Calculated properties

Crystal & Space group & Case & Functional & Remark & Result & lab value \\
\hline
Sn$_{6}$Ru$_{5}$Fe & #12 & - & hybrid DFT (HSE06) & - & formation energy -0.19 eV per atom & - \\
AsAlNSb & #156 & - & DFT (r2SCAN) & - & onset of strong absorption (10 per μm) 1.070 eV; reflectance at 589 nm 47.81 %; extinction coefficient at 589 nm 2.556; refractive index at 193 nm 1.154; extinction coefficient at 193 nm 2.279 & - \\
ordered Sr$_{2}$Zn$_{0.5}$Cd$_{0.5}$Sn$_{2}$OS$_{6}$ & #81 & at the lattice parameters of Sr$_{4}$ZnCdGe$_{4}$O$_{2}$S$_{12}$ & MACE-MPA-0 (machine-learned potential) & - & elastic constant C44 20.13 GPa; Poisson's ratio (Hill average) 0.309; longitudinal speed of sound in a polycrystal 4.507 km/s; transverse speed of sound in a polycrystal 2.370 km/s; elastic Debye temperature 271.8 K & - \\
ordered Al$_{2}$SSe$_{1.5}$Te$_{0.5}$ & #6 & - & r2SCAN+D3(BJ) & - & volume 22.4 Å³ per atom & - \\
epsilon-indium sulfide & - & - & DFT (LDA) & doubtful: the gap is so narrow that the bands may be inverted & electron effective mass 0.05 electron masses & - \\
Pd$_{2}$ZrMg & #225 & - & hybrid DFT (HSE06) & - & formation energy -0.81 eV per atom & - \\
NiYGe$_{2}$ & #63 & biaxial ε$_{∥}$ = +3%, (010) plane & PET-OMAD-S (machine-learned potential) & - & volume 17.7 Å³ per atom & - \\
silver zinc tin sulfide & #112 & - & WC & - & hole mass (harmonic mean over directions) 0.230 m_e & - \\
NbCa$_{3}$N$_{3}$ & #63 & - & DFT (r2SCAN) & doubtful & hole mass (harmonic mean over directions) 0.500 m_e & - \\
Co$_{3}$Ti$_{3}$GeSi$_{2}$ & #174 & +1.5% axial strain in the [0001] direction & DFT (PBEsol) & - & volume 12.9 Å³ per atom & - \\
CaSiSe3 & Pm-3m & - & hybrid DFT (HSE06) & - & density of states within about 0.2 eV of the Fermi level 0.363 states/eV per atom & - \\
ordered SnCdS$_{1.5}$Se$_{0.5}$ & #25 & at the lattice parameters of Pb$_{2}$Cd$_{2}$S$_{3}$Se & DFT (r2SCAN) & - & calculated band gap 0.74 eV & - \\
BaPt4Ag & F-43m & - & PBEsol+SOC & - & density of states within about 0.2 eV of the Fermi level 0.444 states/eV per atom & - \\
Cs4CrSiBr12 & R-3m & - & DFT (PBEsol) & - & density of states within about 0.4 eV of the Fermi level 0.792 states/eV per atom; spin polarisation near the Fermi level 28.86 %; largest spin moment on one atom 2.183 μB & - \\
URuB4 & Cmmm & +1% uniaxial strain along [001] & HSEsol & - & density of states within about 0.4 eV of the Fermi level 0.352 states/eV per atom & - \\
pyrite lithium superoxide & - & - & DFT (LDA) & - & volume 8.5 Å³ per atom & LiO2 (Fm-3m): volume = 8.59 Å³/atom (diffraction) \\